Computed values

Within r²SCAN+rVV10, SbOF3 (space group P-1, triclinic) is found to have a formation energy from the elements of -2.16 eV per atom.

Y2ZnN2S (space group R-3m) was studied in r²SCAN, from the elastic constants, where its polycrystalline P-wave velocity VP equals 5.97 km/s, its polycrystalline transverse sound velocity equals 3.00 km/s and its Debye temperature (TD) derived from the elastic tensor equals 373 K.

GaAuGeSe4 (space group I-4, tetragonal) was studied in r²SCAN+rVV10, where its V/N equals 24.4 Å³/atom.

Within r2SCAN, geikielite (magnesium titanate) is found to have an εs of 17.9. Measurements on MgTiO3 (R-3) find a static permittivity of 16 (microwave circulator material).

Al4Ge4Si3As5 (space group P-4m2, tetragonal) was studied in r2SCAN, where its calculated VBM–CBM gap equals 0.00 eV.

MoSi2-type Hf2Cu (space group I4/mmm) was studied in r2SCAN, where its formation energy from the elements equals -0.15 eV per atom.

Within PBEsol, ZrNi2Pt (space group I4/mmm) is found to have a line resistivity at 8 nm linewidth and 300 K (square cross-section) of 32.3 μΩ-cm.

Within r²SCAN+rVV10, NaCsTe (space group P4/nmm, tetragonal) is found to have a crystallographic density Dx of 3.97 g/cm³, an energy relative to the most stable decomposition products of -51 meV/atom and an energy of cohesion of 2.71 eV per atom.

Within HSE06, lithium metavanadate (space group C2/m, monoclinic) is found to have a calculated smallest direct gap of 4.17 eV. As measured, LiVO3 (C2/c) has a band gap of 3.1 eV (powder, 295 K, diffuse reflectance).

Within r²SCAN+rVV10, Cs3Tl5 (space group P4/mmm) is found to have a V/N of 44.5 Å³/atom.

Sn3TeI2Br2 (space group P-3m1, trigonal) was studied in r²SCAN+rVV10 (remark: without LO-TO splitting), where its highest Γ-point phonon frequency equals 155 1/cm.

Within r2SCAN, Ag3PdLi2 (space group P-3m1, trigonal) is found to have a 300 K resistivity of 8-nm-wide square nanowires calculated with the r²SCAN functional of 7.1 μΩ-cm.